DFT results

LaRuGe in P4/nmm by r²SCAN => lattice constant a 4.339 Å, lattice constant c 7.076 Å
cobalt nickel arsenide (CoNiAs) in No. 216, (110) slab, film thickness 5.7 Å by HSE => calculated band gap 0.00 eV
SrRhGa intermetallic in No. 129, (101) slab, film thickness 3.7 Å by LDA => work function 2.91 eV
nickel germanide (Ni₃Ge₂) in No. 13, As-for-Ge substitution (AsGe) (6-fold site), site fraction 1/12 by r²SCAN+rVV10 => density of states within about 0.4 eV of the Fermi level 0.483 states/eV per atom
MnFe₂Co intermetallic in No. 187 by r²SCAN => density of states within about 0.2 eV of the Fermi level 1.072 states/eV per atom, mean Fermi velocity 2.686 10⁵ m/s, spin polarisation near the Fermi level -72.38 %, largest spin moment on one atom 3.545 μB
Sc₄Ag₂ZnAl intermetallic in No. 166 by HSE => density of states within about 0.4 eV of the Fermi level 0.547 states/eV per atom
Cd₂Ag₃CuSi₂S₄Te₄ in No. 5 by r²SCAN => volume 25.8 Å³/atom
IrAsSe in No. 198 by GGA-PBEsol => median energy of the optical transitions 3.716 eV
palladium copper bromide (PdCuBr₆) in No. 12 by HSE12 => largest spin moment on one atom 0.609 μB
Bi₃AgO₄Br₂ in No. 38, Sn-for-Bi substitution (SnBi) (site 2 of 3), site fraction 1/9 by HSE => substitution energy 0.54 eV
rock-salt TiC in Fm-3m, Ge substituting for Ti, 1 in 16 by r²SCAN-L => substitution energy 6.14 eV
Y3Pt2Ni in P4/mmm by optB86b-vdW => density of states within about 0.2 eV of the Fermi level 0.575 states/eV per atom
Zr₄AsN₂S in No. 187, (112̄0) slab, film thickness 8.4 Å by r²SCAN => density of states within about 0.2 eV of the Fermi level 0.468 states/eV per atom
TiNbSi in P31m, Mg substituting for Ti, 1 in 9 by HISS => density of states within about 0.4 eV of the Fermi level 0.347 states/eV per atom
calcium ruthenium cobalt arsenide (CaRuCoAs₂) in No. 119 by HSE12s => calculated band gap 0.00 eV
V₂Ag₂MgBaO₈ in No. 147 by GGA-PBEsol => calculated widest gap near the Fermi level 2.764 eV, calculated gap between filled and empty levels 2.764 eV
CrB4 in Immm by GGA-PBEsol => bulk modulus 291 GPa; vs measured: CrB4 (Pnnm): bulk modulus = 232 GPa
NaLiN6 in P2/m by BLYP+D3 => calculated band gap 3.88 eV
A15 triniobium aluminide in No. 223, Ir-for-Al substitution (IrAl), site fraction 1/8 by GGA-PBEsol => density of states within about 0.4 eV of the Fermi level 1.120 states/eV per atom
CdMgSeTe in No. 9, (010) slab, film thickness 8.8 Å by r²SCAN => electron affinity 3.57 eV
scandium silver rhodium germanide (Sc₃Ag₂RhGe₃) in No. 38 by r²SCAN+SOC => volume 17.7 Å³/atom
Y₆AuAg₅ intermetallic in No. 10, Zn-for-Au substitution (ZnAu), site fraction 1/4 by GGA-PBEsol => density of states within about 0.4 eV of the Fermi level 0.775 states/eV per atom
hexagonal tungsten disilicide, vanadium-for-Si substitution, site fraction 1/18 by optB86b-vdW (remark: doubtful: it includes the strain energy of another functional's geometry) => substitution energy 0.79 eV
ordered Hf₀.₇₅Zr₀.₂₅C in No. 123, Ta-for-Hf substitution (TaHf) (site 1 of 2), site fraction 1/12 by r²SCAN => density of states within about 0.4 eV of the Fermi level 0.135 states/eV per atom
lanthanum aluminum telluride (LaAlTe₂) in No. 6 by vdW-DF-C09 => calculated widest gap near the Fermi level 0.317 eV, calculated gap between filled and empty levels 0.317 eV
FePt4 in I4/m, (110) surface, 8.7 Å film by HSE (remark: doubtful: it includes the strain energy of another functional's geometry) => surface energy 2.14 J/m2
Bi₅Pd₆AsSb₂ in No. 1, dopants far apart by GGA-PBEsol (remark: doubtful: the cells may differ in a second way, such as a distortion that only some of them made, so their differences needn't come from the stated change) => interaction energy of the pair (negative for attraction) -0.178 eV
Ti4AlN3 in P63/mmc, Ga substituting for Al, 25% Ga by GGA-PBEsol => calculated gap between filled and empty levels 0.000 eV
cesium palladium bromide (CsPdBr₃) in No. 15, (110) slab, film thickness 6.3 Å by N12 => ionization energy 4.78 eV
IrGa₄Al intermetallic in No. 140, Ag-for-Ir substitution (AgIr), 25% Ag-doped by AM05 (remark: doubtful: the k-mesh, or the interpolation on it, may be too coarse) => density of states within about 0.4 eV of the Fermi level 0.330 states/eV per atom
zirconium nickel phosphide (Zr₄NiP) in No. 124, (101) slab, film thickness 4.1 Å by GGA-PBEsol => work function 3.63 eV
V₃Pd₆CuAg₂ intermetallic in No. 65 by r²SCAN => density of states within about 0.4 eV of the Fermi level 0.833 states/eV per atom, energy of mixing from VPd2Ag and VPd2Cu in the P4/mmm structure 13.32 meV/atom